Computed values

tetragonal InAl3P2Sb2 (P-4m2) by DFT (LDA) -> transverse speed of sound in a polycrystal 2.897 km/s, elastic Debye temperature 326.5 K
trigonal Cd2BeSeTe2 (P3m1) by PET-OMAD-S (machine-learned potential) -> volume 27.9 Å³ per atom
orthorhombic Ca2ZnSi (Amm2) by optB88-vdW -> calculated band gap 0.00 eV
K2NaYI6 (R3) by DFT-r2SCAN (remark: without LO-TO splitting) -> top optical phonon 159 cm⁻¹
tetragonal Zr2Ti4CuAgN2 (I4/mmm) by DFT-r2SCAN -> density 6.345 g/cm³, mean distance to the nearest neighbour 2.260 Å, lattice constant a 5.823 Å, lattice constant c 8.852 Å, mean distance from Ag to its 12 nearest neighbours 2.985 Å, mean distance from Cu to its 12 nearest neighbours 2.985 Å
CaCoMnGe2 (I-4m2), +1% biaxial strain in the (001) plane by DFT-PBEsol -> strain normal to the (001) plane -0.943 %
Al5N3P2 (R-3m) by DFT-HSE06 -> energy of formation -0.61 eV per atom
hexagonal zinc telluride (P6_3mc), under 4 GPa by DFT-HSE06 (remark: without LO-TO splitting) -> top optical phonon 218 cm⁻¹ [observed: ZnTe (F-43m) at ambient pressure: highest zone-centre phonon = 176.8 cm⁻¹ (inelastic neutron scattering at room temperature)]
trigonal Ga3AlPAs3 (P3m1) by DFT-PBEsol -> calculated smallest direct gap 0.827 eV
trigonal Ru5Ge (P-3m1), cell parameters taken from Fe5Ge by DFT-r2SCAN (remark: without LO-TO splitting) -> top optical phonon 317 cm⁻¹
trigonal MgHgZnSe3 (P3m1) by DFT-HSE06 -> lattice constant a 4.207 Å, lattice constant c 10.29 Å, density 5.551 g/cm³, mean distance to the nearest neighbour 2.539 Å
WO3 (Pm-3m), +3.6% biaxial strain in the (111) plane, other dimensions held by DD-PBE0 -> calculated band gap 1.31 eV [observed: unstrained WO3 (phase not stated): band gap = 2.8 eV (indirect, approximate)]
body-centered cubic barium metal, +3% biaxial strain in (001), no Poisson relaxation by DFT-HSE06 -> density of states within about 0.2 eV of the Fermi level 1.145 states/eV per atom, mean Fermi velocity 3.842 10⁵ m/s, energy relative to the unstrained cell 6.971 meV/atom, mean in-plane stress, positive in tension 0.492 GPa
tetragonal Cu3Al3SiSe8 (P-4) by r2SCAN+SOC -> energy of formation -0.70 eV per atom
tetragonal dilithium peroxide (P4_2/mnm), under biaxial strain of -1% in the (001) plane by PET-MAD-S 1.6 (machine-learned potential) -> volume 9.5 Å³ per atom [observed: unstrained LiO (P63/mmc): volume = 8.47 Å³/atom (diffraction)]
rhombohedral InB5P6 (R3) by DFT (LDA) -> hole mass (harmonic mean over directions) 0.365 m_e
cubic HgNi (Pm-3m), under biaxial strain of -1.5% in the (001) plane by HISS -> calculated band gap 0.00 eV
2H-MoTe2 (P63/mmc), +3% shear strain between [1-100] and [0001] by r2SCAN+rVV10 -> energy relative to the unstrained cell 1.285 meV/atom, shear stress 0.519 GPa
monoclinic CsRbK2Cd4As4 (C2/m) by BEEF-vdW -> volume 34.2 Å³ per atom
monoclinic HfV4 (C2/m), cell parameters taken from HfNb4 by DFT-HSE06 -> density of states within about 0.2 eV of the Fermi level 1.246 states/eV per atom
tetragonal K2CdSnS4 (I-4), under 1 GPa by mBEEF -> volume 28.5 Å³ per atom
monoclinic elemental silicon (C2/m), under 1 GPa by LAK -> calculated smallest direct gap 1.046 eV [observed: Si (diamond structure, Fd-3m) at ambient pressure: smallest direct gap = 3.35 eV (at Gamma point)]
LiAg2Al3Te6 (P31m) by DFT-r2SCAN -> mean electron mass 0.27 electron masses
rhombohedral Fr4ZnAs2 (R-3m) by DFT-HSE06 (remark: without LO-TO splitting) -> top optical phonon 312 cm⁻¹